When SnGe [C2/m] is calculated with r²SCAN (remark: without LO-TO splitting), the highest optical phonon frequency at Γ is 263 cm^-1.
We ran r²SCAN on Ag2Au4Y [I4/mmm] and found that its 300 K lattice-scattering resistivity in the basal plane is 25.30 μΩ cm, its phonon contribution to the c-axis resistivity at 300 K is 27.58 μΩ cm, its electron-phonon coupling strength λ is 0.540 and its electronic MFP λ_e (T = 300 K) is 5.981 nm.
When α-Ga2O3 [R-3c] is calculated with r²SCAN, the lowest zone-centre optic mode frequency (negative when imaginary) is 157.7 cm^-1, the average ε_∞ is 4.005, the direction-averaged n(0) is 2.001 and the birefringence n_∥ − n_⊥ relative to the optic axis is -0.030. Experiment gives it an electronic permittivity of 3.69 (α, corundum). Experiment gives Ga2O3 (R-3c) a refractive index of 2.01 (film, 269 nm, at 633 nm, spectroscopic ellipsometry).
We ran r²SCAN on Zn4RhSc [F-43m] (+1.2% uniaxial strain along [001]) (remark: without LO-TO splitting) and found that its highest optical phonon frequency at Γ is 338 cm^-1.